Simulation summary

At the DFT-r2SCAN level, Sc$_2$Ni$_2$Ga (Immm, No. 71) shows a ΔE$_f$ of -0.6 eV per atom.
At the PET-OMAD-S (machine-learned potential) level, Cs2ZrBr6 (P-3m1) shows a ΔE$_f$ of -1.8 eV per atom. Measurements on Cs2ZrBr6 (Fm-3m) find a formation enthalpy of -1665 kJ/mol (298 K).
According to r2SCAN+rVV10, Sc3Ga2N5 (R-3m) has a ΔE$_f$ of -1.4 eV per atom.
At the DFT-r2SCAN level, Zr$_3$Pd$_4$P$_4$ (I$\bar{4}$2m, No. 121) shows a ΔE$_f$ of -0.9 eV per atom.
At the DFT-HSE06 level, Sr5Ca3N4Se (Cm) shows a ΔE$_f$ of -0.8 eV per atom.
According to SevenNet-0 (machine-learned potential), wurtzite cadmium oxide (starting from the wurtzite structure) has a ΔE$_f$ of -1.0 eV per atom. As measured, CdO (Fm-3m) has a formation enthalpy of -259.4 kJ/mol (298 K).
According to DFT-r2SCAN, Ta2WRu (Fm-3m) has a ΔE$_f$ of -0.3 eV per atom.
At the DFT-PBEsol level, CuInPd (P2$_1$/m, No. 11) shows a ΔE$_f$ of -0.3 eV per atom.
According to DFT-PBEsol, Zn$_2$CdS$_2$Se (P3m1, No. 156) has a ΔE$_f$ of -0.5 eV per atom.
According to DFT-r2SCAN, CuAl$_3$P$_2$S$_2$ (P$\bar{4}$m2, No. 115) has a ΔE$_f$ of -0.9 eV per atom.
At the r2SCAN+SOC level, Ta2VMoC4 (R3m) (remark: doubtful: it includes the strain energy of another functional's geometry) shows a ΔE$_f$ of -0.5 eV per atom.
According to DFT-r2SCAN, Hf$_4$Au$_4$In$_3$Ga (P$\bar{4}$3m, No. 215) has a ΔE$_f$ of -0.5 eV per atom.
According to rVV10, Zn$_2$Cl$_3$Br (Pmm2, No. 25) has a ΔE$_f$ of -1.3 eV per atom.
At the DFT (LDA) level, In$_2$BNP$_2$ (Cm, No. 8) shows a ΔE$_f$ of -0.2 eV per atom.
At the PET-OMat-S (machine-learned potential) level, iron monoaluminide (Cmcm, No. 63) shows a ΔE$_f$ of -0.2 eV per atom. Experimentally, FeAl (Pm-3m) has a formation enthalpy of -50 kJ/mol (thermochemical measurement).
According to DFT-r2SCAN, ScHfAg$_4$ (P4/mmm, No. 123) has a ΔE$_f$ of -0.2 eV per atom.
According to revTPSS, Zr$_3$NbAl$_2$C$_2$ (P3m1, No. 156) (remark: doubtful: it includes the strain energy of another functional's geometry) has a ΔE$_f$ of -0.7 eV per atom.
According to MS-B86bl, LaZn$_2$P$_2$ (I4/mmm, No. 139) has a ΔE$_f$ of -0.6 eV per atom.
According to optB88-vdW, CaMgAuAl (Cmc2$_1$, No. 36) (remark: doubtful: it includes the strain energy of another functional's geometry) has a ΔE$_f$ of -0.6 eV per atom.
At the DFT (LDA) level, KYSeS (C2/m) shows a ΔE$_f$ of -1.9 eV per atom.
At the BEEF-vdW level, TaHfRu$_6$ (P4/mmm, No. 123) shows a ΔE$_f$ of -0.2 eV per atom.
According to optB88-vdW, ZrPd$_3$ (Pm$\bar{3}$m, No. 221) has a ΔE$_f$ of -0.8 eV per atom. As measured, ZrPd3 (P63/mmc) has a formation enthalpy of -338 kJ/mol, or -0.875 eV per atom.
According to SevenNet-0 (machine-learned potential), BeCdZn$_2$Te$_4$ (R3m, No. 160) has a ΔE$_f$ of -0.4 eV per atom.
At the vdW-DF-cx level, LaNiGe (I41md) (remark: doubtful: it includes the strain energy of another functional's geometry) shows a ΔE$_f$ of -0.7 eV per atom.
According to DFT-HSE06, Y$_2$Pt$_3$Cu (R$\bar{3}$m, No. 166) (remark: doubtful: it includes the strain energy of another functional's geometry) has a ΔE$_f$ of -1.1 eV per atom.
According to DFT-r2SCAN, La$_2$SnSe$_4$ (C2/m, No. 12) has a ΔE$_f$ of -1.7 eV per atom.
According to PET-OMat-S (machine-learned potential), RuIr2CuAl4 (P4mm) has a ΔE$_f$ of -0.7 eV per atom.
According to DFT-HSE06, Pd$_3$In (Pmmn, No. 59) has a ΔE$_f$ of -0.6 eV per atom. As measured, Pd3In (I4/mmm) has a formation enthalpy of -0.5509 eV/atom (powder, 320 K, liquid-tin solution calorimetry).
According to DFT (LDA), MgZr2Ti (P4/mmm) has a ΔE$_f$ of 0.0 eV per atom.
According to DFT (LDA), BaAg$_2$InSn (Imm2, No. 44) (remark: doubtful: it includes the strain energy of another functional's geometry) has a ΔE$_f$ of -0.3 eV per atom.
At the DFT-PBEsol level, Sn$_5$Ge$_4$Si (I$\bar{4}$, No. 82) shows a ΔE$_f$ of 0.1 eV per atom.
According to r2SCAN+D3(BJ), AsSBr (P21/m) has a ΔE$_f$ of -0.4 eV per atom.